- Zr3RhNi2 [P4/mmm]: HSE12s volume per atom 16.7 Å3/atom
- CsClF6 [R-3], +1.6% (0001) biaxial strain, out-of-plane dimension fixed: r²SCAN+D3(BJ)-ATM total energy per atom referenced to zero strain 1.031 meV/atom, average in-plane normal stress (+ tensile, − compressive) 0.556 GPa
- CuHg2GaTe4 [Cm], constrained to the CuHg2InTe4 lattice: GGA-PBEsol computed band-gap energy 0.00 eV
- HfRhCuZn [I-4m2]: r²SCAN formation energy per atom -0.46 eV/atom
- PtAu [R-3m]: EAM (force field) volume per atom 16.0 Å3/atom
- AuAlS2 [P2/c], +0.75% [001] uniaxial strain: PET-OMat-S+D3(BJ) (machine-learned potential) volume per atom 18.5 Å3/atom
- YScAgIn [F-43m]: r²SCAN formation energy per atom -0.46 eV/atom
- LaCd5 [P6/mmm], constrained to the LaAg5 lattice: vdW-DF3-opt1 DOS near EF (about ±0.2 eV) 0.399 states/eV per atom
- RuNi2Zn3 [P4/mmm]: r²SCAN formation energy per atom -0.12 eV/atom
- SiTe2 (silicon ditelluride) [Ibam], biaxial ε∥ = +1.5%, (001) plane: vdW-DF-cx volume per atom 33.0 Å3/atom
- NaLa2TaO6 [P21/c], -2.4% biaxial strain in the (010) plane: GGA-PBEsol static dielectric constant 25.0
- hexagonal niobium diboride, +3.6% shear deformation between [11-20] and [0001]: LDA (remark: without LO-TO splitting) highest-frequency Γ mode without LO–TO splitting 838 cm-1
- hexagonal diamond Si [P63/mmc], -1.5% biaxial strain in the (0001) plane: HSE computed minimum direct band gap 2.002 eV [lab value: unstrained Si (phase not stated): smallest direct gap = 3.4 eV (4.2 K, at the Γ point)]
- Ca2STe [R3m]: PET-OMat-S (machine-learned potential) volume per atom 28.1 Å3/atom
- RbNaCd2P2 [P4mm]: r²SCAN (remark: doubtful) average ε∞ 8.113, directionally averaged long-wavelength refractive index 2.848
- YScIn6 [P4/mmm]: HSE DOS near EF (about ±0.2 eV) 0.429 states/eV per atom
- Li2SiN2 [I4/mmm]: GW (G0W0 from PBE) computed minimum direct band gap 3.196 eV
- Ti3Mo2 [R-3m]: GGA-PBEsol DOS near EF (about ±0.2 eV) 1.274 states/eV per atom, isotropic shear modulus μ (Hill approximation) 56.47 GPa, E_Hill 151.9 GPa, elastic modulus C11 240.2 GPa, elastic modulus C12 141.8 GPa, elastic modulus C13 110.1 GPa
- delafossite CuGaO2 [R-3m]: GGA-PBEsol structural energy difference relative to the P63/mmc form -0.08 meV/atom
- In4NAs2P [R3m]: GGA-PBEsol DOS near EF (about ±0.2 eV) 0.112 states/eV per atom
- AlScGa [P63/mmc], constrained to the MgScGa lattice: HSE computed band-gap energy 0.00 eV
- wurtzite cadmium selenide [P63mc], biaxial ε∥ = -1%, (11-20) plane: PBEsol+D3(BJ) total energy per atom referenced to zero strain 1.186 meV/atom, average in-plane normal stress (+ tensile, − compressive) -0.636 GPa
- In2Ga3N2As3 [Imm2]: HSEsol computed band-gap energy 0.00 eV
- cubic rhenium trioxide, at 12 GPa: GGA-PBEsol DOS near EF (about ±0.2 eV) 0.200 states/eV per atom, mean Fermi speed 9.359 10⁵ m/s, isotropically averaged Drude plasma energy 6.051 eV, product of resistivity and electron mean free path, averaged over directions 12.55 10⁻¹⁶ Ω m² [lab value: ReO3 (Pm-3m) at ambient pressure: plasma energy = 5.5 eV]
- ordered Hf2In0.5Al0.5 [P-6m2]: LDA volume per atom 19.6 Å3/atom
- NaLiBe2Sb2 [P-3m1], +2.4% uniaxial strain along [11-20]: r²SCAN uniaxial stress (tension positive) 2.232 GPa
- WC-type niobium mononitride, at 2.5 GPa: TM volume per atom 10.7 Å3/atom [lab value: NbN (P-6m2) at ambient pressure: volume = 10.44 Å³/atom (diffraction)]
- Sc4Au3In [R-3m], at 3 GPa: r²SCAN+D3(BJ)-ATM DOS near EF (about ±0.2 eV) 0.651 states/eV per atom
- YRh2Sn [I4/mmm]: r²SCAN-L volume per atom 18.3 Å3/atom
- Hg3ZnSTe3 [R3m], biaxial ε∥ = -1.2%, (11-20) plane: HISS computed band-gap energy 0.82 eV
- GdNbO4 (gadolinium niobate) [I41/amd]: GGA-PBEsol (remark: without LO-TO splitting) highest-frequency Γ mode without LO–TO splitting 886 cm-1
- Ba4PBiO [I4mm]: PET-OMAD-S (machine-learned potential) volume per atom 34.2 Å3/atom